DFT results

CuPd5As in P4/mmm was studied in PBEsol, where its volume equals 14.9 Å3/atom.
When unstrained B (R-3m) is measured, the volume is 7.32 Å³/atom (diffraction). Within MACE-MPA-0 (machine-learned potential), α-B in R-3m, No. 166 (ε_[11-20] = +0.75%, uniaxial) is found to have a volume of 7.2 Å3/atom.
HgPt4 in R-3m, No. 166 was studied in r²SCAN+D3(BJ)-ATM, where its volume equals 16.1 Å3/atom.
ordered Sn0.25Ge0.125Si0.625 in Pm, No. 6 was studied in HISS, where its volume equals 23.4 Å3/atom.
AlB3Ga3N7 in R3m, No. 160 (P = 12 GPa) was studied in r2SCAN, where its volume equals 8.5 Å3/atom.
GaHf2N in R3m, No. 160 (P = 10 GPa) was studied in optB88-vdW, where its volume equals 14.7 Å3/atom.
Measurements on GaNiTi (P-62m) find a volume of 14.08 Å³/atom (diffraction). GaNiTi in I4mm, No. 107 was studied in MACE-MPA-0 (machine-learned potential), where its volume equals 14.0 Å3/atom.
Ga2Ru3Ta in P4/mmm, No. 123 was studied in PET-MAD-S 1.6 (machine-learned potential), where its volume equals 14.4 Å3/atom.
ordered In0.5Ga0.5S in Pmn21, No. 31 was studied in PET-OMAD-S (machine-learned potential), where its volume equals 21.4 Å3/atom.
Within HSE06, BiCa2NbO6 in C2/m, No. 12 is found to have a volume of 13.9 Å3/atom.
Within r2SCAN, ordered Mg0.4Cd0.6Se in I-4m2, No. 119 ((001)-plane biaxial strain: +0.5%) is found to have a volume of 27.9 Å3/atom.
Within TM, Co2MgMn in P4/mmm, No. 123 is found to have a volume of 12.2 Å3/atom.
CrLi8 in I4/mmm, No. 139 was studied in MACE-MPA-0 (machine-learned potential) (remark: doubtful: it relaxed to a cell whose proportions differ from the given one's by over 8%), where its volume equals 19.5 Å3/atom.
Within MACE-MPA-0 (machine-learned potential), CoGaPtTi in I-4m2, No. 119 (P = 8 GPa) is found to have a volume of 13.4 Å3/atom.
MgRhZn in Pm, No. 6 was studied in HISS, where its volume equals 14.8 Å3/atom.
As measured, BaCO3 (Pnma) has a volume of 15.23 Å³/atom (298 K, diffraction). Within LDA, monoclinic BaCO3 in P21/m is found to have a volume of 14.6 Å3/atom.
Fr2Mn2BrCl5 in Amm2 (+2.4% uniaxial strain along [100]) was studied in PBEsol (remark: not the ground state), where its volume equals 29.7 Å3/atom.
Within PET-MAD-S 1.6 (machine-learned potential), ordered In0.2Ga0.8As in Imm2, No. 44 is found to have a volume of 23.9 Å3/atom.
Co4ScZr in F-43m, No. 216 was studied in r2SCAN, where its volume equals 13.1 Å3/atom.
Within WC, O6Pb3Sn in R-3, No. 148 (P = 6 GPa) is found to have a volume of 13.7 Å3/atom.
Within PBEsol, Nb2WZn in P4/mmm, No. 123 is found to have a volume of 16.1 Å3/atom.
As2Ga5P2Sb in R3m, No. 160 was studied in LDA, where its volume equals 22.3 Å3/atom.
Pb5Se3SnTe3 in P3m1, No. 156 was studied in PET-MAD-S 1.6 (machine-learned potential), where its volume equals 32.0 Å3/atom.
Within r2SCAN, ordered In0.8Al0.2Sb in Imm2, No. 44 is found to have a volume of 33.9 Å3/atom.
Li2ClBr in P-4m2 (at 0.5 GPa) was studied in SevenNet-0 (machine-learned potential), where its volume equals 22.9 Å3/atom.
Within HSE06, Cd2PbSe4Zn in Pm, No. 6 ((001)-plane biaxial strain: -2.4%) is found to have a volume of 28.1 Å3/atom.
Nb5Ti in Cmmm, No. 65 (P = 7.5 GPa) was studied in SevenNet-l3i5 (machine-learned potential), where its volume equals 17.3 Å3/atom.
As measured, LaAg3Al2 (P6/mmm) has a volume of 20.21 Å³/atom (diffraction). LaAg3Al2 in Cmmm was studied in HISS+SOC, where its volume equals 20.3 Å3/atom.
When Ca3GeO (Pm-3m) is measured, the volume is 21.14 Å³/atom (diffraction). Within r²SCAN+D3(BJ), Ca3GeO in Imma, No. 74 is found to have a volume of 20.5 Å3/atom.
Within optPBE-vdW, CdF6Pb in R-3, No. 148 is found to have a volume of 15.9 Å3/atom.
ZrPt2Ag in P4/mmm was studied in r2SCAN, where its volume equals 17.2 Å3/atom.
Rb2Mg3GeP4 in C222 was studied in PET-MAD-S 1.6 (machine-learned potential), where its volume equals 25.8 Å3/atom.